DFT results

ordered Sr$_{0.5}$Ca$_{0.5}$Te$_{2}$ in P4/nbm, no. 125, +1.6% uniaxial strain parallel to [110] by PET-OMat-S (machine-learned potential) → mean atomic volume 34.0 Å3/atom
C6H3F3 in C2/c, at 1.5 GPa by r²SCAN+D4 → electron effective mass 2.72 m_0
RbTaF$_{6}$ in R$\bar{3}$m, no. 166 by GGA-PBEsol → formation enthalpy -3.21 eV/atom
Fe$_{6}$Si in R$\bar{3}$m, no. 166, 2.5 GPa by r²SCAN → magnetization M 1.98 μB per atom
Ti$_{6}$Fe$_{7}$ in R$\bar{3}$m, no. 166 by MACE-MPA-0 (machine-learned potential) → mean atomic volume 13.5 Å3/atom
CdFe$_{2}$O$_{4}$ in Imma, no. 74 by vdW-DF-cx → magnetization M 0.00 μB per atom
CsYCl2Br2 in R3m by GGA-PBEsol → mean atomic volume 33.1 Å3/atom
TaNbIr6 in P-6m2, +3% biaxial strain in the (0001) plane by vdW-DF-C09 → density of states N(E) averaged over approximately E$_{F}$ ± 0.2 eV 0.420 states/eV per atom
BeZnPb$_{2}$As$_{4}$ in I$\bar{4}$2m, no. 121, fixed BeZnSn$_{2}$As$_{4}$ cell by GGA-PBEsol → reflectance R at λ = 589 nm 44.35 %, 589 nm refractive index 3.695, absorption index k at 589 nm 2.125, 193 nm refractive index 1.020, absorption index k at 193 nm 2.282
ordered HfPtS$_{1.5}$Se$_{2.5}$ in P3m1, no. 156, +1% uniaxial strain parallel to [1$\bar{1}$00] by HSE06+D3 → mean atomic volume 22.7 Å3/atom
MnFeSe$_{2}$ in P$\bar{4}$m2, no. 115 by DFT-LDA (remark: doubtful) → MCA energy (positive for easy-axis anisotropy) 0.066 meV/atom, uniaxial magnetocrystalline anisotropy constant K$_{u}$ (positive for easy axis) 0.621 MJ/m³, orbital magnetic moment of the most magnetic element 0.026 μ_B
Fe3Pt4In in Pmmm by HISS → magnetization M 1.35 μB per atom
MgAuSb in F$\bar{4}$3m, no. 216, biaxially strained by -1% in the (001) plane by HSEsol → density of states N(E) averaged over approximately E$_{F}$ ± 0.2 eV 0.093 states/eV per atom, energy relative to the unstrained structure 1.114 meV/atom, average in-plane normal stress (+ tensile, − compressive) -0.860 GPa
Cr$_{2}$NiPt$_{5}$ in I4/mmm, no. 139 by GGA-PBEsol → magnetization M 0.64 μB per atom
CaLa2Ag6 in P6/mmm by GGA-PBEsol → min. optical phonon freq. at Γ (imag. as negative) 64.22 cm-1
CO$_{2}$ in Pnma, no. 62 by PET-MAD-S 1.6+D3(BJ) (machine-learned potential) → mean atomic volume 14.2 Å3/atom [measured: CO2 (Pa-3): volume 14.82 Å³/atom (150 K, diffraction)]
CoNi$_{3}$ in I4/mmm, no. 139 by GGA-PBEsol → min. optical phonon freq. at Γ (imag. as negative) 162.8 cm-1
Ag$_{3}$TlGa$_{2}$S$_{6}$ in I$\bar{4}$, no. 82, fixed Ag$_{3}$TlGa$_{2}$Se$_{6}$ cell by GGA-PBEsol → bulk modulus B 30 GPa
Sr$_{4}$GaSi$_{3}$ in Pmm2, no. 25, -0.5% uniaxial strain parallel to [001] by r²SCAN → longest Ga–neighbour distance in the first coordination sphere 2.550 angstrom, average transverse strain 0.098 %
CaScSeS in R3m, no. 160 by r²SCAN → mean atomic volume 21.4 Å3/atom
ordered Mg$_{0.5}$Zn$_{0.5}$SnP$_{2}$O$_{8}$ in C2/m, no. 12 by r²SCAN → minimum first-shell distance around O 1.482 angstrom, longest O–neighbour distance in the first coordination sphere 1.568 angstrom
Mo4AlSn in I422 by r²SCAN → bulk modulus B 171 GPa
Pb2CaNP in P4/mmm by r²SCAN → crystallographic density D$_{x}$ 7.199 g/cm3, ⟨d$_{NN}$⟩ 2.614 angstrom, a 4.948 angstrom, unit-cell parameter c 4.706 angstrom, mean distance d$_{avg}$ of the 12 nearest atoms from the P site 3.442 angstrom
LaIrAl in P-62m by r²SCAN → calculated bandgap 0.00 eV